DFT results

According to DFT (PBE), BeCd2ZnSe4 (Pm) (+1.5% biaxial strain in the (100) plane) has a longest distance from Cd to its first shell of neighbours of 2.657 Å and a strain normal to the (100) plane of -0.892 %.

At the rev-vdW-DF2 level, CuSn5O6 (P4mm, no. 99) shows a density of states within about 0.4 eV of the Fermi level of 0.143 states/eV per atom.

According to r2SCAN+D3(BJ), demicheleite-(I) (BiSI) (Pnma, no. 62) ([100] axis strained uniaxially by -4.5%) (remark: doubtful) has a hole mass (harmonic mean over directions) of 1.682 m_e.

According to DFT-LDA, γ-MoC (P-6m2, no. 187) has a density of states within about 0.2 eV of the Fermi level of 0.208 states/eV per atom, a mean Fermi velocity of 5.755 10⁵ m/s, a Drude plasma energy (mean over directions) of 4.284 eV, a Drude plasma energy (in the basal plane) of 4.443 eV, a Drude plasma energy (along c) of 3.947 eV and a resistivity times mean free path, ρλ (mean over directions) of 16.12 10⁻¹⁶ Ω m².

As measured, WS2 (single layer, P63/mmc) has a hole mass of 0.39 m_e (monolayer, film, 300 K, parabolic fit of ARPES bands). At the DFT (PBE) level, WS2 (P6_3/mmc, no. 194) (under biaxial strain of +3.6% in the (0001) plane, other dimensions fixed) shows a hole mass (harmonic mean over directions) of 0.555 m_e.

According to PET-OMat-S (machine-learned potential), MnAg3 (Pmm2, no. 25) has a shear modulus (Hill average) of 27.46 GPa, a Young's modulus (Hill average) of 74.44 GPa, a Poisson's ratio (Hill average) of 0.355, a longitudinal speed of sound in a polycrystal of 3.669 km/s, a transverse speed of sound in a polycrystal of 1.738 km/s and an elastic Debye temperature of 225.2 K.

According to DFT (PBEsol), ordered Hf0.25Zr0.75O2 (Pmm2, no. 25) (under biaxial strain of +3% in the (010) plane, other dimensions fixed) has a calculated smallest direct gap of 3.978 eV.

Experiment gives unstrained CsPbBr3 (Pnma) a volume of 39.83 Å³/atom (diffraction). According to DFT-LDA, CsPbBr3 (Amm2) (-1.2% uniaxial strain along [010]) has a volume of 36.7 Å³/atom.

Measurements on Ag3PS4 (Pmn21) find a volume of 21.32 Å³/atom (diffraction). According to PET-MAD-S 1.6+D3(BJ) (machine-learned potential), Ag3PS4 (I-42m) has a volume of 21.3 Å³/atom.

According to DFT (PBEsol), Hf2GeTiO8 (Pm, no. 6) (at the lattice parameters of Hf2ZrTiO8) has a mean distance to the nearest neighbour of 1.945 Å and a mean distance from the Ge site to its 7 nearest neighbours of 2.085 Å.

According to DFT (PBEsol), YGaAl2N4 (P3m1) (-3% uniaxial strain along [0001]) has a calculated band gap of 1.99 eV.

As measured, NiAl (CsCl structure, Pm-3m) has a band gap of 0 eV (metallic, no gap). At the DFT (PBE) level, NiAl (R-3m, no. 166) (initial symmetry C2/m) shows a calculated band gap of 0.00 eV.